First-principles data

GAM run on RhTiZr₂ in P4/mmm, #123 finished: lowest optical phonon frequency at Γ (imaginary shown as negative) = 123.0 cm⁻¹
DFT-HSE06 run on La2Zr2O7 in Fd-3m finished: ΔHf = -3.65 eV/atom; vs expt.: formation enthalpy = -4102 kJ/mol (powder, 298 K, high-temperature oxide melt drop solution calorimetry)
DFT-r2SCAN run on LiYSe2 in I41/amd, on the lattice of LiYS2 finished: calculated Eg (direct) = 1.739 eV
DFT-r2SCAN run on Ag₄Rh in I4/m, #87, ε_[001] = -2.4%, uniaxial finished: density of electronic states g(E) within roughly 0.2 eV on either side of the Fermi level = 0.408 states/eV per atom, E_strained − E_unstrained = 1.746 meV/atom, uniaxial stress σ (positive in tension) = -1.336 GPa
Stillinger-Weber (force field) run on Cd4Zn2Se5Te in P3m1, at 0.5 GPa (remark: without LO-TO splitting) finished: highest Γ-point phonon frequency = 314 cm⁻¹
PET-OMAD-S (machine-learned potential) run on LiAlS2 in P-4m2 finished: ΔHf = -1.27 eV/atom
MS-B86bl run on CuLaCa₂Ba in P4/mmm, #123 finished: density of electronic states g(E) within roughly 0.2 eV on either side of the Fermi level = 1.141 states/eV per atom
PET-OMat-S (machine-learned potential) run on CuNbTi in P4/nmm, #129 finished: ΔHf = -0.08 eV/atom
LC-ωPBE run on Al₄BNPAs₃ in Cm, #8 finished: V/N = 17.4 A^3/atom
PET-MAD-S 1.6+D3(BJ) (machine-learned potential) run on Cd3ZnTe4 in R3m finished: Hill shear modulus = 14.86 GPa, Hill-averaged Young's modulus = 39.87 GPa, elastic modulus C11 = 64.69 GPa, elastic modulus C12 = 30.84 GPa, elastic modulus C13 = 27.97 GPa, elastic modulus C33 = 74.23 GPa
PET-OMat-S (machine-learned potential) run on In₄N₃Sb in R3m, #160 (remark: without LO-TO splitting) finished: highest Γ-point phonon frequency = 557 cm⁻¹
DFT-r2SCAN run on Mg₂PN₃ in Cmc2₁, #36, (100) in-plane biaxial strain of +1% finished: d_max from Mg to its first coordination shell = 2.142 Å, strain along the (100) plane normal = -0.645 %
rVV10 run on MnGe₂I₆ in C2/m, #12 (remark: doubtful) finished: hole effective mass (harmonic mean over directions) = 1.861 m_e
DFT-PBEsol run on Ru₂VTiN₂ in Imm2, #44 (remark: without LO-TO splitting) finished: highest Γ-point phonon frequency = 618 cm⁻¹
DFT-PBEsol run on TiHf₃CN₂ in I4mm, #107 finished: lowest optical phonon frequency at Γ (imaginary shown as negative) = 135.8 cm⁻¹, ab-plane electron-phonon resistivity at room temperature = 36.23 μΩ-cm, phonon-limited resistivity along the c axis at room temperature = 35.99 μΩ-cm, EPC constant λ = 0.645, electron mean free path at room temperature = 3.330 nm
DFT-PBEsol run on CaO₂ in Pa-3, #205 finished: calculated band gap Eg = 3.43 eV
GFN1-xTB (tight binding) run on rhombohedral WS₂, pressurized to 1.5 GPa finished: calculated band gap Eg = 1.72 eV; vs expt.: WS2 (3R, R3m) at ambient pressure: optical gap = 2.07 eV
DFT-PBEsol run on GeSnSSe in R-3m, #166 finished: ΔHf = -0.35 eV/atom
optB88-vdW run on La3Zn3Si2Ge in R32 finished: V/N = 23.3 A^3/atom
PET-OMat-S (machine-learned potential) run on Li3PO4 in I-42m finished: lowest optical phonon frequency at Γ (imaginary shown as negative) = 242.7 cm⁻¹
DFT-PBEsol run on ZrCoSi2 in R-3m finished: calculated band gap Eg = 0.00 eV
DFT-r2SCAN run on YAgSeS in P3m1, +1% biaxial strain in the (0001) plane finished: lowest optical phonon frequency at Γ (imaginary shown as negative) = 12.20 cm⁻¹, average high-frequency dielectric constant = 6.598, polarization-averaged long-wavelength refractive index = 2.569, signed birefringence (nε − nω) = -0.039
DFT-PBEsol run on Pt₃La in Pm-3m, #221 finished: EPC constant λ = 0.227, electron mean free path at room temperature = 13.71 nm
DFT-r2SCAN run on In₃AlMg₂Y₆ in I4mm, #107, keeping the Y₆Zn₂AlIn₃ lattice finished: lowest optical phonon frequency at Γ (imaginary shown as negative) = 71.02 cm⁻¹
DFT-r2SCAN run on Ta₂Hf₂CN in Cmmm, #65 finished: ΔHf = -0.87 eV/atom
DFT-HSE06 run on BaGeAs₂O₈ in C2/m, #12, (001) in-plane biaxial strain of +1% (remark: doubtful: two programs disagree under PBEsol) finished: mean distance to the closest neighbouring atom = 1.783 Å, shortest As–neighbor distance in the first coordination shell = 1.654 Å, d_max from As to its first coordination shell = 1.709 Å
DFT-PBEsol run on cubic CaF₂, ε_[110] = +0.75%, uniaxial finished: E_strained − E_unstrained = 0.224 meV/atom, uniaxial stress σ (positive in tension) = 0.720 GPa
DFT-r2SCAN run on NiCo₄Sc₅ in P4/mmm, #123 finished: net magnetic moment μ = 0.12 Bohr magnetons per atom
SevenNet-l3i5 (machine-learned potential) run on BaSr2In4O9 in R32 finished: ΔHf = -1.98 eV/atom
PET-OMat-S (machine-learned potential) run on InHg₂CuSe₄ in I-42m, #121, keeping the CuHg₂GaSe₄ lattice finished: lowest optical phonon frequency at Γ (imaginary shown as negative) = 25.64 cm⁻¹
PET-MAD-S 1.6+D3(BJ) (machine-learned potential) run on IF3 in Cmc21, at 1 GPa (remark: doubtful: this method may have relaxed the cell to another structure than the given one; without LO-TO splitting) finished: highest Γ-point phonon frequency = 588 cm⁻¹
DFT-PBEsol run on LaMg2Zn2 in I4/mmm, on the lattice of SrMg2Zn2 finished: density of electronic states g(E) within roughly 0.2 eV on either side of the Fermi level = 0.895 states/eV per atom, direction-averaged ωp = 4.651 eV, intraband plasma energy for polarisation parallel to the basal plane = 4.894 eV, ωp ∥ c = 4.123 eV, orientationally averaged ρλ figure of merit = 11.23 10⁻¹⁶ Ω m², resistivity–mean free path product in the basal plane = 10.04 10⁻¹⁶ Ω m²